## KAgF₂ (space group P6₃/mmc, #194), (112̄0) plane strained biaxially by -1.5%
DD-PBE0 results
calculated lowest direct band-gap energy E_dir: 6.355 eV

## AlAsSiSe (space group P3m1, #156), uniaxial [112̄0] strain of +2%
rSCAN results
calculated lowest direct band-gap energy E_dir: 1.763 eV

## InGa₃P₂As₂ (space group P3m1, #156), at 4 GPa
hybrid DFT (HSE06) results
calculated lowest direct band-gap energy E_dir: 1.532 eV

## YAlSi₂O₇ (space group C2, #5)
hybrid DFT (HSE06) results
calculated lowest direct band-gap energy E_dir: 6.779 eV

## K2RbNbO4 (space group I-4)
DFT (r2SCAN) results
calculated lowest direct band-gap energy E_dir: 3.998 eV

## Au₂HPS₄ (space group P1, #1), (001) plane strained biaxially by +3%
DFT (LDA) results
calculated lowest direct band-gap energy E_dir: 2.440 eV

## MgAl2GeN4 (space group I-42m)
M11-L results
calculated lowest direct band-gap energy E_dir: 4.018 eV

## Lu₃AgO₆ (space group P1̄, #2)
DFT-PBEsol results
calculated lowest direct band-gap energy E_dir: 1.081 eV

## HfS₂ (space group Pca2₁, #29)
rMS-RPBEl results
calculated lowest direct band-gap energy E_dir: 1.702 eV

## RbHgBiF6 (space group P312)
mBEEF results
calculated lowest direct band-gap energy E_dir: 3.624 eV

## Al₄PAs₂Sb (space group P4̄2m, #111)
r2SCAN0 results
calculated lowest direct band-gap energy E_dir: 2.056 eV

## 4H-SiC, (112̄0) plane strained biaxially by -0.5%
DFT-PBEsol results
calculated lowest direct band-gap energy E_dir: 3.236 eV
observed: unstrained SiC (cubic, F-43m): smallest direct gap = 6.0 eV (300 K)

## HfZrN₂O (space group I4mm, #107)
r2SCAN0 results
calculated lowest direct band-gap energy E_dir: 4.248 eV

## In2Al3As3P2 (space group R3m), at 3 GPa
hybrid DFT (HSE06) results
calculated lowest direct band-gap energy E_dir: 2.447 eV

## chalcopyrite AgAlSe2 (space group I-42d), at 0.5 GPa
HISS+SOC results
calculated lowest direct band-gap energy E_dir: 2.759 eV
observed: AgAlSe2 (I-42d) at ambient pressure: band gap = 2.7 eV (powder, diffuse reflectance)

## Li₂SiSe₃ (space group Cc, #9), at the lattice parameters of Li₂SiS₃
TASK results
calculated lowest direct band-gap energy E_dir: 3.654 eV